Calculated properties

[DFT-r2SCAN] wolframite-type InTaO4: volume = 12.2 Å³/atom; vs lab value: volume = 11.98 Å³/atom (diffraction)
[r2SCAN+D3(BJ)] La2SnCl2 (space group R-3m, no. 166): volume = 32.7 Å³/atom
[PET-OMAD-S (machine-learned potential)] LaY5Bi6 (space group C2/m, no. 12): volume = 31.3 Å³/atom
[MACE-MPA-0+D3(BJ) (machine-learned potential)] Hf3TiS2Se6 (space group P3m1, no. 156): volume = 22.6 Å³/atom
[DFT-HSE06] Ag2In3Bi (space group Fmm2, no. 42): volume = 23.9 Å³/atom
[PET-OMat-S (machine-learned potential)] Zr3Au5 (space group P4/mmm, no. 123): volume = 19.4 Å³/atom
[DFT-r2SCAN] Ru2Co3Si10 (space group R-3m, no. 166): volume = 13.4 Å³/atom
[PET-OMat-S+D3(BJ) (machine-learned potential)] C16H2Br2F10N4 (space group P-1): volume = 12.8 Å³/atom; vs lab value: volume = 12.45 Å³/atom (100 K, diffraction)
[HSEsol] MAX-phase V2GaC, biaxially strained by +1.2% in the (10-10) plane: volume = 11.5 Å³/atom
[OFR2] rhombohedral LaGaO3 (space group R-3c): volume = 11.7 Å³/atom; vs lab value: volume = 11.91 Å³/atom (diffraction)
[SevenNet-0 (machine-learned potential)] Fe3Pt2PdNi6 (space group Pmm2, no. 25): volume = 12.3 Å³/atom
[DFT-HSE06] LiFeBr2I2 (space group C2, no. 5), biaxially strained by -0.75% in the (001) plane: volume = 39.0 Å³/atom